DFT results

AuPdIn (F-43m)
functional: GGA-PBEsol
ρ_calc: 11.38 g/cm3
mean NN distance: 2.706 Å
a-axis lattice constant: 6.249 Å
average nearest-neighbor distance at the 4-coordinate Pd site: 2.706 Å

orthorhombic Sc₂GaN₃ (No. 71)
functional: MACE-MPA-0 (machine-learned potential)
heat of formation: -1.28 eV/atom

tetragonal MoRhCo₂ (No. 123)
functional: MACE-MPA-0 (machine-learned potential)
lowest optical-branch frequency at the BZ center (negative for an imaginary mode): 110.1 cm⁻¹

rock-salt cadmium(II) telluride
functional: GGA-PBE
density of states within about 0.2 eV of the Fermi energy: 0.446 states/eV per atom
mean Fermi velocity ⟨vF⟩: 5.285 10⁵ m/s

rock-salt titanium monoboride
functional: PET-OMAD-S (machine-learned potential)
V/N: 11.3 Å^3/atom
measured: TiB (Pnma): volume = 10.67 Å³/atom (diffraction)

rock-salt sodium bromide
functional: HSE06@PBE
calculated min. direct gap: 5.338 eV
measured: band gap = 7.5 eV (NaCl structure)

cubic ScCu (No. 221), keeping the ScAu lattice
functional: SCAN
bulk modulus K: 59 GPa

tetragonal InAl₂P₂As (No. 119)
functional: GFN1-xTB (tight binding)
V/N: 22.9 Å^3/atom

cubic RuPtAgGa (No. 216)
functional: GGA-PBEsol
heat of formation: 0.01 eV/atom

NaCl-type potassium hydride
functional: GGA-PBEsol
V/N: 21.6 Å^3/atom
measured: volume = 23.15 Å³/atom (diffraction)

tetragonal CaCdO₂ (No. 123)
functional: GGA-PBE
enthalpy of mixing ΔH_mix from the Fm3̄m end members CdO and CaO: -18.13 meV per atom

C40 chromium disilicide (No. 180)
functional: GGA-PBEsol
bulk modulus K: 211 GPa
measured: bulk modulus = 172 GPa (single crystal)